Simulation summary

| Compound | Symmetry | System | Method | Remark | Theoretical minimum vertical band gap [eV] | expt. |
|---|---|---|---|---|---|---|
| RbKAg2Te2 | P-3m1 | (11-20) surface, 9.5 Å film | HSE12s | - | 2.317 | - |
| NiTa2S6 | C2/m | sheet, 2 layers | HSE06+D3(BJ) | doubtful | 0.780 | - |
| Te₂SeO₇ | Pmn2₁ | nanosheet, 2 layers | r2SCAN+D3(BJ) | - | 3.875 | - |
| InAlSe₂ | P-1 | (100) slab, 4.9 Å film | HSE06 hybrid DFT | - | 2.027 | - |
| ScTaCo₂Bi₂ | Pmn2₁ | - | HSE06 hybrid DFT | - | 1.105 | - |
| RbSr₂BiO₅ | Immm | - | HSE06 hybrid DFT | - | 3.026 | - |
| KCd₂Zn₂As₃ | R-3m | (11-20) slab, 8.4 Å film | HSE12 | - | 1.375 | - |
| Ca₂ScSbO₆ | P2₁/c | (010) slab, 11.3 Å film | r2SCAN+D3(BJ)-ATM | - | 2.933 | - |
| Sr₂AuBi | - | slab cut parallel to the (110) plane, about 8 Å thick | r2SCAN meta-GGA | doubtful: the gap is so narrow that the bands may be crossed or inverted | 0.256 | - |
| LiCNS | Pnma | (010) slab, 3.6 Å film | vdW-DF3-opt2 | - | 4.539 | - |
| mercuric sulfide | P4₂/mnm | (110) slab, 12.7 Å film | HSE06 hybrid DFT | - | 1.290 | bulk HgS (P3221): band gap 2.0 eV |
| Ca₂CdI₆ | P-31m | - | r2SCAN+rVV10 | - | 2.902 | - |
| WMoS₂Te₂ | Pm | nanosheet, 1 layer | DFT-LDA | - | 1.340 | - |
| Sb₄Se₃Te₃ | Cm | - | HSE06@PBE | doubtful: a single step from semilocal orbitals may not be sound here | 0.197 | - |
| MgCd2Hg2Te5 | R3m | (11-20) surface, 9.2 Å film | DFT (PBEsol) | - | 1.167 | - |
| In2SeS | Pmn21 | - | TASK | - | 1.847 | - |
| antimony oxysulfide | Cmc2₁ | (110) slab, 11.1 Å film | DFT (PBEsol) | - | 1.591 | - |
| AgZnVO4 | I-4 | (100) surface, 5.1 Å film | HISS | - | 4.761 | - |
| BaPbCl4 | P4/mmm | (101) surface, 16.3 Å film | DFT (PBEsol) | - | 3.354 | - |
| MgBeZnTe₃ | P3m1 | (11-20) slab, 4.2 Å film | HISS+SOC | - | 3.228 | - |
| In₂Ga₂N₃As | R3m | (11-20) slab, 5.3 Å film | r2SCAN meta-GGA | - | 0.682 | - |
| double perovskite MgLa₂ZrO₆ | - | - | r2SCAN meta-GGA | - | 4.809 | - |
| BiSe2 | C2/m | - | HSE06+D3 | - | 1.368 | - |
| Sr₂ScBiO₆ | P2₁/c | (010) slab, 5.8 Å film | DFT (PBEsol) | - | 1.467 | - |
| Ba₂HgSb₂ | Cmc2₁ | (100) slab, 4.9 Å film | HSE06 hybrid DFT | - | 1.570 | - |
| Hg₂Zn₂STe₃ | Cm | - | HSE06 hybrid DFT | - | 0.635 | - |
| Tl₂HgSnTe₄ | I-42m | (100) slab, 8.4 Å film | HSE06 hybrid DFT | - | 1.667 | - |
| Sc₅GaN₆ | C2/m | (010) slab, 14.1 Å film | DFT (PBEsol) | - | 0.592 | - |
| beta-OsP4 | P-1 | (001) surface, 18.7 Å film | HSE06 hybrid DFT | - | 1.235 | bulk OsP4 (h, triclinic, P-1): band gap 0.6 eV (powder, 450 to 500 K, thermal gap, twice the resistivity activation energy, resistivity vs temperature) |
| barium aluminum sulfide | I422 | (100) slab, 15.3 Å film | BEEF-vdW | - | 3.292 | bulk BaAl2S4 (cubic, Pa-3): band gap 4.1 eV |
| Tl₂O₂ClBr | Pmm2 | - | r2SCAN+D3(BJ) | - | 1.176 | - |
| BaCuSeF | P4/nmm | - | DFT-LDA | - | 1.257 | optical gap 3.0 eV (at about 300 K) |